* cubic Cs$_{2}$InBiBr$_{6}$ (space group Fm$\bar{3}$m, #225), (001) biaxial strain, ε = -1%: evGW0@PBEsol calculated lowest direct band-gap energy E$_{dir}$ 1.392 eV
* monoclinic RbAg$_{3}$S$_{2}$ (space group C2/m, #12): HSE06 calculated lowest direct band-gap energy E$_{dir}$ 1.277 eV
* POF (space group P21): HSE06+D3(BJ) calculated lowest direct band-gap energy E$_{dir}$ 5.316 eV
* Be2Zn3S3Te2 (space group R3m), +3.6% shear strain between [0001] and [1-100]: HSE06 calculated lowest direct band-gap energy E$_{dir}$ 1.488 eV, m$_{h}$* (harmonic average over directions) 0.311 m₀, strain energy E$_{s}$ 2.447 meV atom⁻¹, shear stress τ 1.035 GPa
* rhombohedral LiVSe$_{2}$ (space group R3m, #160), +1.5% biaxial strain in (0001), no Poisson relaxation: M11-L calculated lowest direct band-gap energy E$_{dir}$ 0.395 eV
* trigonal In$_{2}$Al$_{4}$P$_{3}$As$_{3}$ (space group P3m1, #156): PBEsol calculated lowest direct band-gap energy E$_{dir}$ 0.875 eV
* monoclinic C$_{8}$H$_{4}$N$_{2}$ (space group P2$_{1}$/c, #14): SCAN0 calculated lowest direct band-gap energy E$_{dir}$ 5.206 eV
* trigonal SrCaNI (space group P$\bar{3}$m1, #164): HSE06 calculated lowest direct band-gap energy E$_{dir}$ 3.133 eV, G$_{VRH}$ 29.91 GPa, Young's modulus (Voigt–Reuss–Hill average) 74.97 GPa, energy per atom referenced to the R$\bar{3}$m structure -0.87 meV atom⁻¹, Hill-averaged Poisson ratio 0.253, isotropic aggregate V$_{P}$ 4.490 km s⁻¹
* tetragonal AgPbSeF (space group P4/nmm, #129): vdW-DF3-opt1 calculated lowest direct band-gap energy E$_{dir}$ 1.528 eV
* monoclinic C$_{18}$H$_{8}$N$_{4}$O$_{2}$ (space group C2/m, #12), under 4 GPa: rVV10 calculated lowest direct band-gap energy E$_{dir}$ 1.276 eV
* β-InSe, +3.6% shear, axes [1$\bar{1}$00] and [11$\bar{2}$0]: evGW@r²SCAN calculated lowest direct band-gap energy E$_{dir}$ 1.541 eV; vs measured: unstrained InSe (P63/mmc): band gap = 1.34 eV (12 K, photoluminescence)
* triclinic H$_{2}$GaCl$_{5}$ (space group P1, #1): RS-DDH calculated lowest direct band-gap energy E$_{dir}$ 7.996 eV
* monoclinic C$_{8}$H$_{6}$S$_{2}$ (space group P2$_{1}$/c, #14): HSE06+D3(BJ) calculated lowest direct band-gap energy E$_{dir}$ 3.533 eV
* monoclinic LuScTl$_{2}$Se$_{4}$ (space group P2/m, #10): PBE0 calculated lowest direct band-gap energy E$_{dir}$ 2.245 eV
* trigonal MgZn$_{5}$Se$_{2}$Te$_{4}$ (space group P3m1, #156): HSE06 calculated lowest direct band-gap energy E$_{dir}$ 1.659 eV
* trigonal PbHg$_{5}$S$_{4}$Se$_{2}$ (space group P3m1, #156): PBE0 (remark: doubtful) calculated lowest direct band-gap energy E$_{dir}$ 1.044 eV
* monoclinic Cs$_{3}$K$_{3}$H$_{4}$F$_{2}$ (space group C2, #5): LDA calculated lowest direct band-gap energy E$_{dir}$ 2.704 eV
* tetragonal LaTaO$_{4}$ (space group I4$_{1}$/a, #88), under 15 GPa: HSE06 calculated lowest direct band-gap energy E$_{dir}$ 6.375 eV
* rhombohedral NiMoF$_{6}$ (space group R$\bar{3}$, #148), under uniaxial strain of +2.4% in the [0001] direction: evGW@r²SCAN calculated lowest direct band-gap energy E$_{dir}$ 4.528 eV
* GeH4 (space group P212121): LDA calculated lowest direct band-gap energy E$_{dir}$ 4.768 eV
* Cs2KYBr6 (space group Fm-3m, No. 225), (001) biaxial strain, ε = +3.6%: B3PW91 calculated lowest direct band-gap energy E$_{dir}$ 5.760 eV
* triclinic C$_{9}$H$_{6}$AuClN$_{3}$PS$_{3}$ (space group P$\bar{1}$, #2), under 4 GPa: HSE06+D3 calculated lowest direct band-gap energy E$_{dir}$ 3.759 eV, m$_{h}$* (harmonic average over directions) 1.503 m₀
* monoclinic AgNCO (space group Pm, #6): HSE06 calculated lowest direct band-gap energy E$_{dir}$ 2.950 eV, median optical transition energy 6.710 eV
* tetragonal Ba$_{4}$CuAuSb$_{2}$ (space group P4/mmm, #123): HSE06 calculated lowest direct band-gap energy E$_{dir}$ 1.017 eV, m$_{h}$* (harmonic average over directions) 0.160 m₀
* monoclinic C$_{2}$H$_{4}$N$_{2}$Se$_{2}$ (space group P2$_{1}$/c, #14), under 0.5 GPa: HSE06+D3 calculated lowest direct band-gap energy E$_{dir}$ 2.741 eV, m$_{h}$* (harmonic average over directions) 1.259 m₀
* hexagonal ordered In$_{0.25}$Al$_{0.75}$S (space group P6$_{3}$mc, #186), (0001) biaxial strain, ε = +3%: PBEsol+D3(BJ) calculated lowest direct band-gap energy E$_{dir}$ 1.585 eV
* monoclinic C$_{7}$H$_{3}$F$_{2}$N (space group P2$_{1}$/m, #11), under 2 GPa: DSH calculated lowest direct band-gap energy E$_{dir}$ 5.987 eV
* trigonal LaHfNbO$_{6}$ (space group P312, #149): r²SCAN calculated lowest direct band-gap energy E$_{dir}$ 4.317 eV
* anti-Ruddlesden–Popper Ca$_{4}$Bi$_{2}$O, (100) biaxial strain, ε = +3%: HSE06 calculated lowest direct band-gap energy E$_{dir}$ 1.530 eV, strain energy E$_{s}$ 13.90 meV atom⁻¹, mean in-plane stress (negative in compression) 2.759 GPa
* C9H8BrNO2 (space group P-1), at 6 GPa: rVV10 calculated lowest direct band-gap energy E$_{dir}$ 1.231 eV
* monoclinic RbKCu$_{4}$Cl$_{4}$I$_{2}$ (space group Pm, #6): DSH calculated lowest direct band-gap energy E$_{dir}$ 5.195 eV
* cubic ZrRuCoIn (space group F$\bar{4}$3m, #216): HISS (remark: doubtful) calculated lowest direct band-gap energy E$_{dir}$ 0.377 eV